{"compound": "La2AlGaO6", "space_group": "R-3", "system": "under 5 GPa", "method": "DFT (PBE)", "m_e* [mₑ]": 1.66}
{"compound": "BaSrZr2O6", "space_group": "P4/mmm", "system": "under uniaxial strain of -0.8% in the [100] direction", "method": "DFT (PBEsol)", "energy relative to the unstrained structure [meV atom⁻¹]": 0.921, "uniaxial stress (+ tensile, − compressive) [GPa]": -2.498}
{"compound": "2H delafossite CuAlO2", "method": "optB88-vdW", "remark": "without LO-TO splitting", "highest-frequency Γ mode without LO–TO splitting [cm^-1]": 825, "experimental value": "CuAlO2 (rhombohedral delafossite, R-3m): highest zone-centre phonon = 767.2 cm⁻¹ (Raman spectroscopy)"}
{"compound": "La2FeAlO6", "space_group": "P4/mmm", "system": "under 10 GPa", "method": "DFT (PBE)", "mean atomic volume [Å³/atom]": 11}
{"compound": "CdSnTe2", "space_group": "P4mm", "method": "rev-vdW-DF2", "remark": "doubtful", "c-axis length [Å]": 4.066}
{"compound": "Cd2SnGeO6", "space_group": "R3", "system": "+0.8% biaxial strain in the (0001) plane", "method": "DFT (PBE)", "calculated band-gap energy [eV]": 1.0}
{"compound": "Rb4Ca3CdCl12", "space_group": "Im-3m", "method": "DFT (PBEsol)", "remark": "doubtful", "reciprocal of the direction-averaged inverse hole effective mass [mₑ]": 1.525}
{"compound": "NbW2IrO8", "space_group": "Cmmm", "method": "DFT (PBE)", "lattice constant a [Å]": 6.924, "length of lattice vector b [Å]": 6.973, "c-axis length [Å]": 5.719, "mass density [g/cm3]": 9.390, "average distance from each atom to its closest neighbor [Å]": 1.988, "minimum first-shell coordination distance d_min of Nb [Å]": 2.044}